Simulation summary

Formula; Symmetry; measured; Theory; Remark; Heat of formation [eV/atom]
Au2AgIn; P-6m2; -; PBE; doubtful: it includes the strain energy of another functional's geometry; -0.05
Mo6C5; C2/m; -; PBEsol; -; -0.04
PtPb2; P31m; -; PET-MAD-S 1.6 (machine-learned potential); doubtful: it includes the strain energy of another functional's geometry; -0.20
BeBi2TiO6; P4mm; -; LDA; doubtful: it includes the strain energy of another functional's geometry; -2.32
WPtS2Se2; Imm2; -; r2SCAN; doubtful: it includes the strain energy of another functional's geometry; -0.39
Cs2AgTiF6; Fm-3m; -; SevenNet-l3i5 (machine-learned potential); -; -2.77
Ti3Mo3C5; Cm; -; PBE; -; -0.60
Heusler Co2MnGe; -; formation enthalpy = -127 kJ/mol, or -0.328 eV per atom (give or take 0.031, at 298 K, by direct synthesis calorimetry); r2SCAN; -; -0.31
NbZrCN; P4/mmm; -; PET-OMAD-S (machine-learned potential); -; -1.26
Gd2SSe2; P-6m2; -; MACE-MPA-0 (machine-learned potential); -; -1.76
Cs2CaCl4; I4/mmm; -; PBEsol; -; -2.27
CuSbS2O8; Pm; -; PBE; -; -0.97
SrAl2SnO6; R32; -; PBEsol; doubtful: it includes the strain energy of another functional's geometry; -2.49
Zr2PtNiSn2; R3m; -; PBE; doubtful: it includes the strain energy of another functional's geometry; -0.78
In2GaNAs2; P3m1; -; PBE; -; -0.04
Ru2CoPdSi8; R3m; -; vdW-DF-C09; -; -0.30
HfMoTi2O8; Cmm2; -; MS2; doubtful: it includes the strain energy of another functional's geometry; -2.99
SnGeBi2Sb2Te8; P2; -; PBE; -; -0.09
ZnGeAl; P4mm; -; LDA; -; 0.18
GaBi; R-3m; -; PBE; doubtful: it includes the strain energy of another functional's geometry; 0.17
Er2Mn3Ge5; Ibam; -; PBE; -; -0.42
TaWNb2P4; Amm2; -; r2SCAN; -; -0.92
ordered SnS0.75Se1.25; Cm; -; LDA; -; -0.45
LuYGa2O6; P4/mmm; -; PW91; doubtful: it includes the strain energy of another functional's geometry; -2.46